RbPrS2 (R-3m): theory against experiment

Lattice constant a. In the lab it is 4.222 Å (α-NaFeO2 type, X-ray diffraction). Calculations give 4.149 Å with DFT (PBEsol).

Lattice constant c. Measurements give 22.897 Å and 22.87 Å (α-NaFeO2 type, X-ray diffraction). Calculations give 22.67 Å with DFT (PBEsol).

Volume. In the lab it is 29.44 Å³/atom (293 K, diffraction). Calculations give 28.15 Å³/atom with DFT (PBEsol), 29.72 Å³/atom with r2SCAN meta-GGA, 30.41 Å³/atom with SevenNet-0 (machine-learned potential), 29.56 Å³/atom with r2SCAN+rVV10 and 30.33 Å³/atom with PET-OMat-S (machine-learned potential).